First-principles data

crystal  symmetry  case  theory  result  experiment
cubic potassium sodium chromium hydride K₂NaCrH₆  Fm3̄m, No. 225  neutral hydrogen-site vacancy (V_H), 30-atom simulation cell  HSE06  calculated largest Eg near the Fermi energy 1.848 eV; calculated HOMO-LUMO energy gap ΔEHL 1.848 eV; total magnetic moment per cell 10 μ_B; maximum spin magnetic moment on a single atom 3.476 μ_B  -
rhombohedral barium hafnium sulfide (BaHfS₃)  R3̄c, No. 167  neutral sulfur-site vacancy (V_S), 30-atom simulation cell  r2SCAN  calculated largest Eg near the Fermi energy 1.528 eV; calculated HOMO-LUMO energy gap ΔEHL 0.000 eV  -
palmierite-type Ba₃Nb₂O₈  R3̄m, No. 166  arsenic atom occupying an oxygen lattice site (As_O) (2-fold site), 1 of 16 replaced  HSE06  calculated largest Eg near the Fermi energy 2.716 eV; total magnetic moment per cell 1 μ_B; maximum spin magnetic moment on a single atom 0.357 μ_B  -
Ga7AlN6P2  Cm  S substituting for P (next to 1 Al and 3 Ga), 1 in 4  HSE06  calculated largest Eg near the Fermi energy 0.328 eV; calculated HOMO-LUMO energy gap ΔEHL 0.000 eV  -
monoclinic Cs₄AuHCl₂  P2/m, No. 10  selenium atom occupying a chlorine lattice site (Se_Cl) (site 1 of 2), 1 of 8 replaced  TASK  calculated largest Eg near the Fermi energy 3.573 eV; calculated HOMO-LUMO energy gap ΔEHL 0.466 eV  -
tetragonal LuSi₂NbO₈  I4̄, No. 82  antimony atom occupying a silicon lattice site (Sb_Si) (site 2 of 2), 1 of 8 replaced  r2SCAN  calculated largest Eg near the Fermi energy 2.618 eV; calculated HOMO-LUMO energy gap ΔEHL 0.000 eV  -
Cd2Zn2Se3Te  C2  As substituting for Te, 1 in 4  r2SCAN  calculated largest Eg near the Fermi energy 1.244 eV; calculated HOMO-LUMO energy gap ΔEHL 0.000 eV  -
triclinic Cd₅ZnS₂Te₄  P1, No. 1  neutral oxygen interstitial (Oᵢ), 24-atom simulation cell  DD-RSH-CAM  calculated largest Eg near the Fermi energy 1.772 eV; calculated HOMO-LUMO energy gap ΔEHL 1.772 eV  -
orthorhombic BaO₆Cl₂  Fdd2, No. 43  -  DD-r2SCANH  calculated largest Eg near the Fermi energy 9.837 eV; calculated HOMO-LUMO energy gap ΔEHL 9.837 eV  -
cubic Ba₂ScAsO₆  Fm3̄m, No. 225  -  SCAN+rVV10  calculated largest Eg near the Fermi energy 3.300 eV; calculated HOMO-LUMO energy gap ΔEHL 3.300 eV  -
tetragonal TaPO₅  P4/nmm, No. 129  neutral phosphorus-site vacancy (V_P), 28-atom simulation cell  GW (G₀W₀@r2SCAN)  calculated largest Eg near the Fermi energy 2.269 eV; calculated HOMO-LUMO energy gap ΔEHL 0.810 eV  -
cubic magnesium peroxide (MgO₂)  Pa3̄, No. 205  calcium atom occupying a magnesium lattice site (Ca_Mg), 1 of 16 replaced  HSE06  calculated largest Eg near the Fermi energy 6.249 eV; calculated HOMO-LUMO energy gap ΔEHL 6.249 eV  MgO2 (Pa-3): optical gap = 4.41 eV (nanostructure, UV-Vis absorption)